DFT results

With PBE, we obtain for ordered Zr0.5Ti0.5Si2(110) surface (space group No. 22) (8.6-Å-thick slab) a density of states within about 0.2 eV of the Fermi energy of 0.631 states/eV per atom.

Calculations on In2NAs (space group No. 156) with PBEsol yield a ΔH_f of 0.14 eV/atom.

Calculations on Li4Si2PN3 (space group No. 38) with PBEsol yield a volumetric mass density of 1.608 g/cm3, an average nearest-neighbor distance of 1.817 angstrom, an a of 5.580 angstrom, a lattice constant b of 5.445 angstrom, a cell length c of 10.67 angstrom and a mean nearest-neighbour distance of Si of 1.608 angstrom.

Calculations on the (11-20) face of kotulskite (PdTe) (space group No. 194) (8.4-Å-thick slab) with PBE yield a surface energy σ of 0.44 J m-2.

Calculations on CdSn2Cl6 (space group P-31m) with r2SCAN (remark: doubtful: it includes the strain energy of another functional's geometry) yield a ΔH_f of -1.14 eV/atom.

Calculations on Si(110) surface (slab thickness 7.7 Å, H-passivated) with PBE yield an electron affinity (EA) of 3.56 eV.

Calculations on β-GaInO3 with r2SCAN yield a V/N of 12.3 Å³ per atom. In the lab, GaInO3 (P63/mmc) shows a volume of 11.42 Å³/atom (diffraction).

With revPBE, we obtain for C_Si⁰ (site 2 of 4) in CSi4 (space group No. 12) (30-atom simulation cell, Si-rich chemical potentials) (remark: doubtful: it includes the strain energy of another functional's geometry) an energy of formation of -1.44 eV.